compound & space group & method & volume [A^3/atom] & expt. \\
\hline
P2S & Cmcm & HSE06+D3 & 21 & - \\
Ti6C & P-3m1 & r²SCAN & 16 & - \\
antiperovskite AgMn$_3$N & Pm$\bar{3}$m & r²SCAN & 13 & volume 12.99 Å³/atom (diffraction) \\
AuGaCl4 & I4/mcm & rev-vdW-DF2 & 26 & - \\
B$_3$Cd$_5$IO$_9$ & Cm & r²SCAN & 14 & - \\
As$_4$ClCsO$_6$ & P6/mmm & r2SCAN+rVV10 & 19 & - \\
NbNd3O7 & #20 & r²SCAN & 15 & NbNd3O7 (Cmcm): volume 14.20 Å³/atom (diffraction) \\
Cd$_2$Li$_2$Zn & R$\bar{3}$m & r²SCAN & 17 & - \\